Simulation summary

revPBE+D3 predicts that the (11-20) surface plane of Ga2InSb3 (space group P3m1, No. 156) (6.6 Å film) has an ionization potential of 4.4 eV.
r²SCAN+rVV10 gives a 2D form of 1T-SnSSe (4 layers) (remark: doubtful) an ionization potential of 6.7 eV.
HSE06@PBE gives a 2D form of ordered GeS0.5Se0.5 (space group P2_1/m, No. 11) (2 layers) an ionization potential of 4.9 eV. Experiment gives GeS0.5Se0.5 (alloy, Pnma) an ionisation energy of 5.6 eV (XPS).
DFT (PBEsol) predicts that the (001) surface plane of Ge2Si (space group C2/c, No. 15) (12.9 Å film, hydrogen-capped) has an ionization potential of 4.5 eV.